{"compound": "demicheleite-(I) (bismuth sulfoiodide)", "system": "-1.5% strain applied along the [100] axis", "method": "LDA", "V/N [Å³ per atom]": 28.2, "experimental value": "unstrained BiSI (Pnma): volume 29.62 Å³/atom (diffraction)"}
{"compound": "cubic perovskite barium metaplumbate", "method": "LAK", "V/N [Å³ per atom]": 16.5, "experimental value": "BaPbO3 (C2/m): volume 15.47 Å³/atom (diffraction)"}
{"compound": "SnFe2BaO6", "space_group": "P4/mmm", "method": "PET-OMat-S (machine-learned potential)", "V/N [Å³ per atom]": 12.3}
{"compound": "BaAlSi", "space_group": "P-6m2", "system": "-1.5% biaxial strain in the (0001) plane", "method": "AM05", "V/N [Å³ per atom]": 26.4}
{"compound": "ordered NiGe0.25Si0.75", "space_group": "P21/m", "method": "TPSS", "V/N [Å³ per atom]": 12.2}
{"compound": "VScAs2Br2", "space_group": "Pm", "method": "PBE+D3(BJ)", "V/N [Å³ per atom]": 22.8}
{"compound": "BiInBa", "space_group": "P63/mmc", "method": "GGA-PBEsol", "V/N [Å³ per atom]": 36.2}
{"compound": "LiC", "space_group": "Immm", "system": "biaxial ε_∥ = -1.2%, (001) plane", "method": "CHGNet 0.3.0+D3(BJ) (machine-learned potential)", "V/N [Å³ per atom]": 11.6, "experimental value": "unstrained LiC (Immm): volume 11.99 Å³/atom (diffraction)"}
{"compound": "BiAlPd4Y4", "space_group": "P4/m", "system": "+1.5% strain applied along the [100] axis", "method": "GGA-PBE", "V/N [Å³ per atom]": 22.5}
{"compound": "Fe2Pd", "space_group": "Fmmm", "method": "GGA-PBE", "V/N [Å³ per atom]": 13.3}
{"compound": "SnHfSrPbO6", "space_group": "Pmmm", "method": "MACE-MPA-0 (machine-learned potential)", "V/N [Å³ per atom]": 14.1}
{"compound": "wurtzite gallium arsenide", "method": "GFN1-xTB (tight binding)", "V/N [Å³ per atom]": 24.1, "experimental value": "GaAs (F-43m): volume 22.59 Å³/atom (diffraction)"}
{"compound": "PbSi3C3Sn", "space_group": "P3m1", "system": "biaxial ε_∥ = +1.6%, (0001) plane", "method": "r2SCAN+rVV10", "V/N [Å³ per atom]": 15.5}
{"compound": "Ta3CN2", "space_group": "Imm2", "system": "biaxial ε_∥ = +2%, (001) plane", "method": "GGA-PBEsol", "V/N [Å³ per atom]": 11.8}
{"compound": "antiperovskite lithium oxychloride", "system": "biaxial ε_∥ = +2.25%, (111) plane", "method": "GGA-PBEsol", "V/N [Å³ per atom]": 11.7}
{"compound": "MgFe2O4", "space_group": "I41/amd", "method": "GGA-PBEsol", "V/N [Å³ per atom]": 10.6, "experimental value": "MgFe2O4 (P4122): volume 9.98 Å³/atom (diffraction)"}
{"compound": "Sn", "space_group": "Fm-3m", "method": "LDA", "V/N [Å³ per atom]": 25.8, "experimental value": "Sn (I41/amd): volume 27.05 Å³/atom (diffraction)"}
{"compound": "AlRbPBr", "space_group": "Cc", "system": "biaxial ε_∥ = +1.5%, (100) plane", "method": "GGA-PBEsol", "V/N [Å³ per atom]": 31.6}
{"compound": "ordered Ti0.5Zr0.5O2", "space_group": "R-3m", "system": "external pressure of 5 GPa", "method": "r²SCAN", "V/N [Å³ per atom]": 10.0}
{"compound": "HfZnCu2O4", "space_group": "P-3m1", "method": "GGA-PBE", "V/N [Å³ per atom]": 13.1}
{"compound": "IrSTe", "space_group": "Cm", "method": "GGA-PBEsol", "V/N [Å³ per atom]": 20.1}
{"compound": "Hf2NiKF11", "space_group": "C2/m", "method": "PBE+U", "V/N [Å³ per atom]": 15.3}
{"compound": "K2WAgBr6", "space_group": "Fm-3m", "method": "PET-MAD-S 1.6 (machine-learned potential)", "V/N [Å³ per atom]": 31.1}
{"compound": "Nb2Ti2HfN5", "space_group": "R3m", "system": "-3% strain applied along the [11-20] axis", "method": "r²SCAN", "V/N [Å³ per atom]": 10.3}